Simulation summary

MACE-MPA-0 (machine-learned potential) run on ordered Ge0.5Si0.5O2 (P2_1), biaxial ε∥ = -0.8%, (001) plane finished: volume = 15.6 Å³/atom
GGA-PBEsol run on SnSiO4 (Cmmm), +0.75% biaxial strain in the (001) plane finished: volume = 10.1 Å³/atom
GGA-PBEsol run on HfSn3Se8 (Pm-3m) finished: volume = 24.9 Å³/atom
WC run on InGaAl2O6 (R3), under 7.5 GPa pressure finished: volume = 9.6 Å³/atom
GGA-PBEsol run on TiNiSi2 (P4/mmm), +1.6% uniaxial strain along [001] finished: volume = 12.6 Å³/atom
GGA-PBE run on NdCo2Al9 (P6/mmm) finished: volume = 17.2 Å³/atom
RPBE run on Au2AgSn2 (P3m1) finished: volume = 24.0 Å³/atom
GGA-PBEsol run on TaMo3 (R-3m) finished: volume = 15.9 Å³/atom
CHGNet 0.3.0 (machine-learned potential) run on monoclinic AlNbO4 (C2/m) finished: volume = 12.2 Å³/atom
GGA-PBEsol run on titanium monosilicide (Cmmm), ε_[100] = +2%, uniaxial finished: volume = 14.2 Å³/atom
PET-OMAD-S (machine-learned potential) run on Cd5ZnS5Se (P3m1) finished: volume = 24.3 Å³/atom
GGA-PBE run on Sn2GeSi3N8 (Pm), ε_[001] = -1.2%, uniaxial finished: volume = 12.6 Å³/atom
PET-OMat-S (machine-learned potential) run on L12 PdAu3 (Pm-3m) finished: volume = 17.2 Å³/atom
GGA-PBEsol run on V2MoRu3Si3 (Amm2) finished: volume = 13.5 Å³/atom
GGA-PBE run on Fe2Co2Pd3 (I4mm) finished: volume = 13.2 Å³/atom
Tersoff (force field) run on GeSi7 (R3m), -0.75% biaxial strain in the (0001) plane finished: volume = 20.1 Å³/atom
PET-MAD-S 1.6 (machine-learned potential) run on Sr3HfSn2O9 (Cmmm), under 2 GPa pressure finished: volume = 13.4 Å³/atom
PET-OMat-S (machine-learned potential) run on MnCo2 (Fd-3m) finished: volume = 12.3 Å³/atom
GGA-PBE run on omega-titanium finished: volume = 17.2 Å³/atom [experimental value: Ti (P63/mmc): volume = 17.66 Å³/atom (diffraction)]
GGA-PBE run on PtPdSi2 (Pmc2_1), biaxial ε∥ = -3%, (001) plane finished: volume = 14.9 Å³/atom
GGA-PBE run on ordered Sn0.125Si0.875 (P-43m) finished: volume = 22.1 Å³/atom
MACE-MPA-0 (machine-learned potential) run on Co2NiPt2CuAl6 (Pmm2), ε_[001] = +1.6%, uniaxial finished: volume = 13.0 Å³/atom
PET-MAD-S 1.6 (machine-learned potential) run on ordered Sn0.25Ge0.75 (R3m), ε_[0001] = -2%, uniaxial finished: volume = 25.9 Å³/atom
GGA-PBEsol run on MoVN2 (P4/mmm), under 2.5 GPa pressure finished: volume = 9.2 Å³/atom